DFT results

| crystal | space group | method | remark | result | lab value |
|---|---|---|---|---|---|
| Ca3As2 | Cmcm | DFT (r2SCAN) | - | ρ 3.15 g/cm³; atomisation energy per atom 3.72 eV per atom | Ca3As2 (phase not stated): density 3.031 g/cm³ (298 K) |
| Cu(SCN)2 | P-1, #2 | r2SCAN+rVV10 | - | calculated band-gap energy 0.88 eV | band gap 1.3 eV (triclinic chain structure, powder, diffuse reflectance) |
| In3WO6 | Pm, #6 | DFT (r2SCAN) | - | ΔEf -1.83 eV per atom | - |
| Ba6Ni3ScHfOsO18 | R3m, #160 | DFT (r2SCAN) | - | ΔEf -2.50 eV per atom | - |
| Ga(C2N3)(CN2) | Pnma, #62 | r2SCAN+rVV10 | - | ρ 2.18 g/cm³; energy relative to competing phases 340 meV per atom; atomisation energy per atom 5.41 eV per atom | - |
| TiWN2 | P41, #76 | hybrid DFT (HSE06) | - | bulk modulus calculated with the HSE06 hybrid functional 374 GPa; elastic shear modulus μ at the HSE06 level 296 GPa; HSE06 Young's modulus 702 GPa | - |
| Pd3C2 | C2/m, #12 | DFT (r2SCAN) | the magnetic order is undecided | largest atom-resolved magnetic moment 0.33 μ_B; μ0M 0.08 T; abs(P(EF)) 51 %; ferromagnetic stabilization energy relative to the lowest competing magnetic order 0.0 meV per magnetic atom | - |
| Y8Ti5Tc3O28 | R-3m, #166 | r2SCAN+U | - | cell volume per atom 11.9 Å³/atom | - |
| CrMoF7 | P1, #1 | r2SCAN+U+rVV10 | - | ρ 3.95 g/cm³; energy relative to competing phases 12 meV per atom | - |
| Pt2GaSe5F | Pmmn, #59 | r2SCAN+rVV10 | - | cell volume per atom 21.5 Å³/atom | - |
| CrVF8 | C2/m, #12 | r2SCAN+U+rVV10 | - | net magnetic moment μ 0.10 μB per atom | - |
| ReCN | P-3m1 | DFT (r2SCAN) | - | calculated smallest valence-to-conduction band separation at the same k-point 0.66 eV | - |
| Al2Sn3N4 | P-3m1, #164 | r2SCAN+rVV10 | the magnetic order is undecided | largest atom-resolved magnetic moment 0.06 μ_B; μ0M 0.01 T; abs(P(EF)) 50 % | - |
| Mg3SbN | P63/mmc | DFT (r2SCAN) | - | bulk elastic modulus 80 GPa | - |
| SrBr2 | Pnma, #62 | DFT (r2SCAN) | - | ρ 3.90 g/cm³; energy relative to competing phases -829 meV per atom; atomisation energy per atom 3.91 eV per atom | SrBr2 (P4/n): density 4.22 g/cm³ (288 to 298 K), cohesive energy 263.6 kcal/mol, or 3.81 eV per atom |
| Sr2Mn2AsP2H | Cmcm, #63 | DFT (r2SCAN) | - | ρ 4.09 g/cm³; energy relative to competing phases 49 meV per atom; atomisation energy per atom 3.66 eV per atom | - |
| CuMg2GaS4 | I-42m, #121 | hybrid DFT (HSE06) | - | calculated band-gap energy 2.96 eV | - |
| MoF4 | C2/c, #15 | r2SCAN+U+rVV10 | - | largest atom-resolved magnetic moment 0.98 μ_B; μ0M 0.00 T; ferromagnetic stabilization energy relative to the lowest competing magnetic order -11 meV per magnetic atom | - |
| Li2NiMn3O8 | P4332 | r2SCAN+U | - | cell volume per atom 9.7 Å³/atom | - |
| BaSiBi2 | C2/c | DFT (r2SCAN) | - | net magnetic moment μ 0.00 μB per atom | - |
| Sr3PbSe4 | I4/mmm, #139 | hybrid DFT (HSE06) | - | calculated band-gap energy 2.13 eV | - |
| Mg3Ni2Fe3GaO11 | R3m, #160 | r2SCAN+U | - | modulus of rigidity 54 GPa; Young's modulus E 139 GPa | - |
| Pt4Ge5 | Pmn21, #31 | DFT (r2SCAN) | - | cell volume per atom 17.2 Å³/atom | - |
| Fe2CoAl5 | P4/mmm, #123 | DFT (r2SCAN) | - | ΔEf -0.28 eV per atom | - |